Computed values

Formula & Symmetry & Theory & Result & lab value \\
\hline
In6P5As & R3, no. 146 & SevenNet-0 (machine-learned potential) & C44 25.87 GPa & - \\
CdHg5S3Te3 & P3m1, no. 156 & Stillinger-Weber (force field) & C44 17.13 GPa; VRH Poisson's ratio 0.346; longitudinal acoustic velocity (polycrystalline average) 3.134 km/s; polycrystalline transverse sound velocity 1.521 km/s; Debye temperature ΘD from the average sound velocity 165.5 K & - \\
palladium & - & DFT (LDA) & C44 80.95 GPa & C44 71.73 GPa (fcc, single crystal, 300 K, adiabatic) \\
TaPd3 & Pm-3m, no. 221 & rev-vdW-DF2 & C44 55.80 GPa; VRH Poisson's ratio 0.381; longitudinal acoustic velocity (polycrystalline average) 4.675 km/s; polycrystalline transverse sound velocity 2.053 km/s; Debye temperature ΘD from the average sound velocity 277.3 K & - \\
Pt2NCl & P4_2, no. 77 & SevenNet-l3i5 (machine-learned potential) & C44 12.01 GPa & - \\
zinc metasilicate & R3m, no. 160 & SevenNet-l3i5+D3(BJ) (machine-learned potential) & C44 16.52 GPa; VRH Poisson's ratio 0.352 & - \\
CdMgSSe & P3m1, no. 156 & PET-OMat-S (machine-learned potential) & C44 15.13 GPa; VRH Poisson's ratio 0.344; longitudinal acoustic velocity (polycrystalline average) 4.240 km/s; polycrystalline transverse sound velocity 2.068 km/s; Debye temperature ΘD from the average sound velocity 232.3 K & - \\
Li2VNbO6 & R-3 & SevenNet-0 (machine-learned potential) & C44 77.29 GPa; VRH Poisson's ratio 0.260; longitudinal acoustic velocity (polycrystalline average) 7.357 km/s; polycrystalline transverse sound velocity 4.189 km/s; Debye temperature ΘD from the average sound velocity 637.0 K & - \\
B1 titanium(IV) carbide & - & DFT-PBEsol & C44 172.1 GPa; VRH Poisson's ratio 0.215; longitudinal acoustic velocity (polycrystalline average) 10.23 km/s; polycrystalline transverse sound velocity 6.159 km/s; Debye temperature ΘD from the average sound velocity 943.7 K & C44 178 GPa (halite, single crystal), Poisson's ratio 0.19, longitudinal speed of sound 10.03 km/s (298 K), transverse speed of sound 6.1 km/s (ceramic, 96% dense, pulse-echo ultrasonic), Debye temperature 841 K \\
CaBaSn2O6 & P4/mmm, no. 123 & rigid-ion Morse (force field) & C44 82.64 GPa; VRH Poisson's ratio 0.259; longitudinal acoustic velocity (polycrystalline average) 6.615 km/s; polycrystalline transverse sound velocity 3.773 km/s; Debye temperature ΘD from the average sound velocity 524.6 K & - \\
MgGa2As2 & R-3m & PET-MAD-S 1.6 (machine-learned potential) & C44 31.63 GPa & - \\
Ba2SrPBi & P4/mmm, no. 123 & MACE-MPA-0 (machine-learned potential) & C44 10.14 GPa; VRH Poisson's ratio 0.305; longitudinal acoustic velocity (polycrystalline average) 3.104 km/s; polycrystalline transverse sound velocity 1.643 km/s; Debye temperature ΘD from the average sound velocity 159.4 K & - \\
Ti4MoC5 & R-3m, no. 166 & PET-MAD-S 1.6 (machine-learned potential) & C44 185.5 GPa & - \\
Ru2Co3Zn5 & P-6m2, no. 187 & SevenNet-0 (machine-learned potential) & C44 9.55 GPa; VRH Poisson's ratio 0.419; longitudinal acoustic velocity (polycrystalline average) 3.908 km/s; polycrystalline transverse sound velocity 1.462 km/s; Debye temperature ΘD from the average sound velocity 208.1 K & - \\
Cd5Be2S7 & R3m & PET-OMat-S (machine-learned potential) & C44 18.71 GPa; VRH Poisson's ratio 0.364; longitudinal acoustic velocity (polycrystalline average) 4.382 km/s; polycrystalline transverse sound velocity 2.028 km/s; Debye temperature ΘD from the average sound velocity 240.3 K & - \\
VTaNbC3 & P3m1, no. 156 & PET-OMat-S (machine-learned potential) & C44 209.9 GPa; VRH Poisson's ratio 0.238; longitudinal acoustic velocity (polycrystalline average) 7.527 km/s; polycrystalline transverse sound velocity 4.410 km/s; Debye temperature ΘD from the average sound velocity 662.9 K & - \\